How well do first-principles methods describe 87R-SiC?

Lattice constant a: calculated: DFT-HSE06 3.074 Å | measured: 3.073 Å (87R); 3.08 Å (87R); 3.079 Å (87R)
Volume: calculated: PET-OMat-S+D3(BJ) (machine-learned potential) 10.27 Å³/atom; PET-OMAD-S+D3(BJ) (machine-learned potential) 10.17 Å³/atom; DFT-r2SCAN 10.33 Å³/atom; r2SCANh 10.27 Å³/atom; r2SCAN+D4 10.26 Å³/atom; SG4 10.26 Å³/atom; DFT-HSE06 10.28 Å³/atom; MACE-MPA-0 (machine-learned potential) 10.57 Å³/atom; DFT-PBEsol 10.33 Å³/atom | measured: 10.36 Å³/atom (diffraction)
Lattice constant c: calculated: DFT-HSE06 218.7 Å | measured: 211.4 Å (84R); 188.5 Å (75R); 218.657 Å (87R, hexagonal axes)